With r2SCANh, we obtain for ZnTiO3 (space group P1) a net magnetic moment μ of 0.00 μB/atom. Calculations on ZrTi2Nb4In (space group P4/mmm) with DFT-r2SCAN yield a D_calc of 7.45 g/cm³, an energy relative to competing phases of 31 meV atom⁻¹, a cohesion energy of 5.48 eV atom⁻¹ and a Fermi-level density of states of 1.14 per eV per atom. Measurements on BiTeCl (P63mc) find a bulk modulus of 29 GPa (hexagonal layered low-pressure phase, high-pressure powder XRD). Calculations on BiTeCl (space group P6_3mc) with r2SCAN+rVV10 yield an incompressibility of 24 GPa. Experiment gives InTe (Fm-3m) a bulk modulus of 69.7 GPa (6-coordinate). With r2SCAN+rVV10, we obtain for rock salt InTe an incompressibility of 49 GPa. Calculations on a (013)-oriented Co3NiB2 surface (space group Pma2) with DFT-r2SCAN yield an E_surf of 2.83 J/m2. Calculations on K2ZrSb2Se6 (space group C2/m) with r2SCAN+rVV10 yield a volume of 29.8 Å^3/atom. With r2SCAN+U, we obtain for MgNiB8O14 (space group Amm2) a maximum on-site magnetic moment of 1.72 Bohr magnetons, a saturation magnetisation μ_0M_s of 0.00 T and an energy by which FM order is favored over the best competing order of -2 meV per magnetic atom. With r2SCAN+rVV10, we obtain for a (01-11)-oriented Sn3AsTe2 surface (space group P-3m1) a workfunction of 4.64 eV. Calculations on a (11-20)-oriented Li2Ti3Pd2AuIn3 surface (space group P3m1) with DFT-r2SCAN yield an E_surf of 1.46 J/m2. Calculations on a (041)-oriented TaW2B surface (space group Cmcm) with DFT-r2SCAN yield a workfunction of 4.27 eV. Calculations on Ni3H2Se (space group I4/mmm) with DFT-PBEsol yield a heat of formation of -0.19 eV atom⁻¹. Calculations on SrSnS2 (space group Pm) with r2SCAN+rVV10 yield an incompressibility of 43 GPa. Calculations on Sb2Se3 (space group P-3m1) with r2SCAN+rVV10 yield a net magnetic moment μ of 0.00 μB/atom. With DFT-HSE06, we obtain for BiTeF (space group P4/nmm) a computed Eg^dir of 0.87 eV. Calculations on TaAs4 (space group C2/c) with r2SCAN+rVV10 yield a heat of formation of -0.14 eV atom⁻¹. With r2SCAN+U, we obtain for WSiO4 (space group Cc) a volume of 10.6 Å^3/atom.